Calculated properties

1. MgZnO2 (space group R-3m): r2SCAN meta-GGA hole mass in the heaviest direction 2.555 mₑ, holes' distance to the next band at their edge 0.00 eV
2. cubic SrRuCdH6 (space group F-43m): r2SCAN meta-GGA volume 10.4 Å³ per atom
3. monoclinic ordered Cs2Te0.5S2.5 (space group Cm): r2SCAN+rVV10 change of the mean refractive index with pressure 74.75 10⁻³ per GPa, largest stress-optic coefficient 49.3 per TPa, largest acousto-optic figure of merit for longitudinal sound 149.5 10⁻¹⁵ s³/kg, largest Brillouin figure n⁷p²/ρv 2104.4 10⁻⁹ m² s/kg
4. orthorhombic ordered Ba0.5Sr0.5Cd2 (space group Imm2): r2SCAN meta-GGA share of sunlight that a flat surface absorbs 37 %, plasmonic quality −ε1/ε2 at 633 nm 0.55, reflectance at 633 nm 63 %, transmittance of daylight through a film 10 nm thick 31 %, contrast of the reflectance between polarisations at 633 nm 4 points
5. tetragonal Zr2Cu (space group I4/mmm): r2SCAN+rVV10 volume 19.1 Å³ per atom [observed: volume = 19.33 Å³/atom (diffraction)]
6. tetragonal MnGeS2 (space group P4/mmm): r2SCAN+rVV10 volume 18.1 Å³ per atom
7. orthorhombic caesium zinc phosphate (space group Pna21): HSE06 hybrid DFT calculated least direct gap 5.88 eV, density 4.06 g/cm³, energy above competing phases -68 meV/atom
8. trigonal CaHfTaN3 (space group P3m1): the learned potential PET-MAD, at its own relaxed structure and not DFT's volume in a learned potential, at its own relaxed structure 11.97 Å³ per atom, formation energy in a learned potential, at its own relaxed structures -1.592 eV per atom, energy above rivals in a learned potential, at its own relaxed structures 60 meV per atom
9. orthorhombic CaIn2Te3 (space group Immm): r2SCAN+rVV10 least plasma energy over polarisations 2.98 eV, share of sunlight that a flat surface absorbs 58 %, plasmonic quality −ε1/ε2 at 1064 nm 0.68, reflectance at 1064 nm 43 %, transmittance of daylight through a film 10 nm thick 37 %, contrast of the reflectance between polarisations at 1064 nm 83 points
10. rhombohedral AlSeCl7 (space group R3m): r2SCAN+D4 energy of formation -1.08 eV per atom
11. TlBa2TeO6 (space group R-3): r2SCAN meta-GGA density 7.41 g/cm³, energy above competing phases 14 meV/atom, cohesive energy 4.53 eV/atom, states at Fermi level 0.12 per eV per atom
12. trigonal KCa3(CO3)2F3 (space group P321): r2SCAN meta-GGA volume 13.3 Å³ per atom
13. cubic MgPd2Al (space group Fm-3m): r2SCAN meta-GGA volume 14.9 Å³ per atom
14. Li3HSe (space group P63/mmc): the Bethe-Salpeter equation (on r2SCAN's bands) binding energy of the lowest singlet exciton by the Bethe-Salpeter equation 0.305 eV, separation of the lowest singlet from the first that isn't dark 0.000 meV
15. cubic sodium tantalum oxide: rev-vdW-DF2 density 6.72 g/cm³, energy above competing phases 25 meV/atom [observed: NaTaO3 (Pnma): density = 7.127 g/cm³ (single crystal)]
16. HfCl4 (space group P2/c): r2SCAN meta-GGA electronic permittivity 3.17